{"formula": "tetragonal La3ScSn12", "sg": "P4/mmm", "xc": "r²SCAN", "cell volume per atom [A^3/atom]": 26.8}
{"formula": "monoclinic C10H8B2N4F4", "sg": "C2/m", "xc": "r2SCAN+rVV10", "cell volume per atom [A^3/atom]": 9.4, "experiment": "volume 10.12 Å³/atom (293 K, diffraction)"}
{"formula": "monoclinic CuIrS2", "sg": "P21/m", "xc": "r²SCAN", "cell volume per atom [A^3/atom]": 18.3}
{"formula": "tetragonal MgRh2Ga2", "sg": "P4/mbm", "xc": "r²SCAN", "cell volume per atom [A^3/atom]": 14.8}
{"formula": "monoclinic KLi3Fe(C2O4)3", "sg": "C2/c", "xc": "r2SCAN+U", "cell volume per atom [A^3/atom]": 12.2}
{"formula": "monoclinic CoSnAs", "sg": "P21/c", "xc": "r²SCAN", "cell volume per atom [A^3/atom]": 17.9}
{"formula": "triclinic C26H30N4S4", "sg": "P-1", "xc": "r2SCAN+rVV10", "cell volume per atom [A^3/atom]": 9.4}
{"formula": "tetragonal BaRuSn3", "sg": "I4mm", "xc": "r²SCAN", "cell volume per atom [A^3/atom]": 26.9}